r2SCAN run on YAlH3F9 [R3, rhombohedral] finished: volume = 11.9 Å³/atom
r2SCAN run on Li5Ga2 [R-3m, rhombohedral] finished: volume = 15.6 Å³/atom
HSEsol run on BaAl2Te4 [P4/nbm, tetragonal] finished: volume = 34.2 Å³/atom; vs observed: volume 34.77 Å³/atom (diffraction)
r2SCAN run on (H3O)Na2(HSO4)(SO4)·H2O [P1, triclinic] finished: volume = 11.4 Å³/atom; vs observed: NaH3SO5 (Cc): volume 10.83 Å³/atom (diffraction)
r2SCAN run on Co2RhCl6 [Pnnm, orthorhombic] finished: volume = 20.2 Å³/atom
r2SCAN+rVV10 run on RbCuMoS4 [I-4] finished: volume = 24.6 Å³/atom
r2SCAN+rVV10 run on Na2Se [Pnma, orthorhombic] finished: volume = 23.5 Å³/atom; vs observed: Na2Se (Fm-3m): volume 26.31 Å³/atom (diffraction)
r2SCAN run on SrMnTeO6 [P312, trigonal] finished: volume = 13.5 Å³/atom
r2SCAN+U run on MgFeF6 [C2/m, monoclinic] finished: volume = 12.2 Å³/atom
r2SCAN+U run on LiCrGe2O6 [C2/c, monoclinic] finished: volume = 10.6 Å³/atom; vs observed: LiCrGe2O6 (P21/c): volume 10.79 Å³/atom (295 K, diffraction)
r2SCAN run on Y2WO6 [P2_12_12_1, orthorhombic], spin polarisation off finished: volume = 13.4 Å³/atom; vs observed: Y2WO6 (P212121): volume 12.98 Å³/atom (diffraction)
r2SCAN run on IrCu3H6 [P-31c, trigonal] finished: volume = 9.8 Å³/atom
r2SCAN run on Na2AgFeF6 [P21/c] finished: volume = 13.2 Å³/atom
r2SCAN run on SrLu2O4 [Cmcm, orthorhombic] finished: volume = 14.1 Å³/atom
PBE run on VPtP [Pnma] finished: volume = 13.9 Å³/atom
PBE run on Hf3N4 [Cm, monoclinic] finished: volume = 18.4 Å³/atom; vs observed: Hf3N4 (I-43d): volume 10.75 Å³/atom (diffraction)
r2SCAN run on CoAsP2 [Immm, orthorhombic] finished: volume = 15.2 Å³/atom
PBE run on CsCr5Te2S6 [C2/m, monoclinic] finished: volume = 21.1 Å³/atom
r2SCAN+U run on Li2V(PO4)F [C2/c, monoclinic] finished: volume = 10.8 Å³/atom
r2SCAN+rVV10 run on LaSI [R-3m, rhombohedral] finished: volume = 35.2 Å³/atom
r2SCAN+rVV10 run on Rb2Ni3O4 [Fddd, orthorhombic] finished: volume = 15.1 Å³/atom
LDA run on La2GaGe2 [Cmcm, orthorhombic] finished: volume = 23.4 Å³/atom
r2SCAN+rVV10 run on Eu(PF6)Cl [R3m] finished: volume = 15.3 Å³/atom
r2SCAN+rVV10 run on Rb3Fe3Cl13 [P2] finished: volume = 29.5 Å³/atom
r2SCAN+rVV10 run on PtBr2 [P2_1/c, monoclinic] finished: volume = 25.5 Å³/atom
r2SCAN run on Ca2In [Pnma, orthorhombic] finished: volume = 32.1 Å³/atom; vs observed: volume 32.53 Å³/atom (diffraction)
HSE06 run on Ba2PdTeO6 [Fm-3m, cubic] finished: volume = 14.1 Å³/atom
r2SCAN run on PmAu4Zn [F-43m, cubic] finished: volume = 19.9 Å³/atom
r2SCAN run on In2Te4O11 [C2/c, monoclinic], spin polarisation off finished: volume = 14.2 Å³/atom
PBE run on Pr2BeSiB6 [Amm2, orthorhombic] finished: volume = 12.8 Å³/atom
r2SCAN+U run on Ni19O21 [C2/m, monoclinic] finished: volume = 9.4 Å³/atom
PBE run on Y2PdBi2 [Pn-3m, cubic] finished: volume = 29.0 Å³/atom